Experimentally, Sn0.25Pb0.75Te (alloy, Fm-3m) has a highest zone-centre phonon of 35.7 cm⁻¹ (film, 300 K, infrared reflectivity). With GFN1-xTB (tight binding), we obtain for rhombohedral Pb3SnTe4 in R-3m (remark: without LO-TO splitting) a maximum zone-center phonon frequency (no LO-TO splitting) of 192 cm-1.
With PBEsol, we obtain for triclinic ordered Y2Se2.5S0.5 in P-1 (remark: without LO-TO splitting) a maximum zone-center phonon frequency (no LO-TO splitting) of 261 cm-1.
Calculations on monoclinic LiLa2TaO6 in P2_1/c with r2SCAN (remark: without LO-TO splitting) yield a maximum zone-center phonon frequency (no LO-TO splitting) of 737 cm-1.
With HSE06, we obtain for orthorhombic Ti2TaMo3 in Cmmm (-1% uniaxial strain along [100]) (remark: without LO-TO splitting) a maximum zone-center phonon frequency (no LO-TO splitting) of 259 cm-1.